Ni2(PO4)F (I4_1/amd, tetragonal) by r²SCAN+U → mass per unit volume 4.36 g/cm3, formation energy ΔE_cp relative to the most competing phases -33 meV atom⁻¹
IrTeCl (P-3m1, trigonal) by r²SCAN+rVV10 → enthalpy of formation -0.45 eV per atom
RbNaPtC2 (P21/m) by r²SCAN+rVV10 → enthalpy of formation -0.09 eV per atom
CuBS2 (Pna2_1, orthorhombic) by r²SCANh → atomic volume 14.1 Å^3/atom
GdThTe6 (Amm2, orthorhombic) by r²SCAN+rVV10 → enthalpy of formation -1.11 eV per atom
ScAg2Ga (Fm-3m) by DFT (r2SCAN) → net spin moment 0.00 μ_B/atom
rock-salt manganous oxide, double counting: following, kelvin: 600 by PBEsol+DMFT at 600 K, paramagnetic → E_g (DMFT, paramagnetic) 3.0 eV, largest dynamically screened local magnetic moment along a single axis in the paramagnetic phase (DMFT) 4.8 μB, maximum DMFT instantaneous local moment √⟨m_z²⟩ 4.85 μB [observed: MnO (Fm-3m): band gap = 3.6 eV]
V2AlB6 (P6/mmm, hexagonal) by DFT (PBE) → net spin moment 0.00 μ_B/atom
ZrMn2Fe3P3 (Amm2, orthorhombic) by DFT (r2SCAN) → theoretical bandgap energy 0.00 eV
nickel orthotitanate (I4/mmm, tetragonal) by r²SCAN+U → enthalpy of formation -2.01 eV per atom
InGaO3 (R3c), no spin by r²SCAN+U → atomic volume 11.0 Å^3/atom [observed: InGaO3 (P63/mmc): volume = 11.42 Å³/atom (diffraction)]
calcium tantalum oxynitride (I2_12_12_1, orthorhombic) by hybrid DFT (HSE06) → theoretical minimum direct band gap 2.43 eV, mass per unit volume 7.22 g/cm3, formation energy ΔE_cp relative to the most competing phases 28 meV atom⁻¹ [observed: CaTaO2N (perovskite, Pnma): band gap = 2.4 eV]
BaSrRu2O6 (P6_3/mmc, hexagonal) by DFT (r2SCAN) → mass per unit volume 6.61 g/cm3, formation energy ΔE_cp relative to the most competing phases 35 meV atom⁻¹, energy of cohesion 5.36 eV per atom, Fermi-level density of states 0.31 per eV per atom
Ba2SnTeO6 (R-3, rhombohedral) by r²SCANh → net spin moment 0.00 μ_B/atom
LiMnGe (F-43m, cubic) by DFT (r2SCAN) → net spin moment 1.33 μ_B/atom
W2NiBe2Si (C2/m, monoclinic) by DFT (r2SCAN) → enthalpy of formation -0.43 eV per atom
Nb3B3C (Cmcm, orthorhombic) by DFT (r2SCAN) → shear modulus 203 GPa, Young's modulus E 492 GPa
lead(II) metavanadate (C2/m, monoclinic) by hybrid DFT (HSE06) → theoretical bandgap energy 2.92 eV [observed: PbV2O6 (Pnma): band gap = 2.6 eV]
YFe7Al5 (Imm2) by DFT (r2SCAN) → site magnetic moment (max.) 2.77 μB, saturation magnetization 0.96 T, magnitude of the spin polarization at the Fermi level 7 %, energy gain of the FM state over the most stable alternative spin configuration 64 meV per magnetic atom
CoMnI4 (P222_1, orthorhombic) by r²SCAN+U → theoretical minimum direct band gap 2.53 eV
NaZn2AlS4 (I-42m, tetragonal) by DFT (r2SCAN) → theoretical bandgap energy 3.00 eV
Ag2GeTe3 (Cc, monoclinic), gap: HSE06, wavelength: 589, thickness: 500 by r²SCAN+rVV10 with independent particles and HSE06's gap → ion-clamped dielectric constant within the independent-particle approximation (IPA) 14.99
EuGa2H8 (I-4, tetragonal) by hybrid DFT (HSE06) → net spin moment 0.64 μ_B/atom
CsCrF3 (C2/c, monoclinic) by r²SCAN+U → mass per unit volume 4.11 g/cm3, formation energy ΔE_cp relative to the most competing phases 92 meV atom⁻¹
MnNb3O6 (C2/m) by r²SCAN+U → atomic volume 11.8 Å^3/atom [observed: MnNb3O6 (Immm): volume = 11.77 Å³/atom (298 K, diffraction)]
iron(III) vanadate (I4_1md, tetragonal) by r²SCAN+U → mass per unit volume 4.69 g/cm3, formation energy ΔE_cp relative to the most competing phases 84 meV atom⁻¹ [observed: FeVO4 (P-1): density = 3.68 g/cm³]
germanium disulphide (P4_2/nmc, tetragonal) by DFT (PBE) → enthalpy of formation -0.29 eV per atom [observed: GeS2 (phase not stated): formation enthalpy = -125.4 kJ/mol, or -0.4332 eV/atom (298 K)]
CoFeO2(OH)2 (Pm, monoclinic) by r²SCAN+rVV10 → site magnetic moment (max.) 3.73 μB, saturation magnetization 0.00 T, energy gain of the FM state over the most stable alternative spin configuration -89 meV per magnetic atom
KHgAs (P6_3/mmc, hexagonal) by r²SCAN+rVV10 → shear modulus 20 GPa, Young's modulus E 49 GPa
Cs2AgCuBr6 (I4/mmm, tetragonal) by HSEsol → theoretical bandgap energy 0.56 eV
Ti2OS (P6_3/mmc, hexagonal) by DFT (PBE) → enthalpy of formation -1.84 eV per atom
Pt5Ga3 (Cmmm, orthorhombic) by DFT (r2SCAN) → shear modulus 51 GPa, Young's modulus E 142 GPa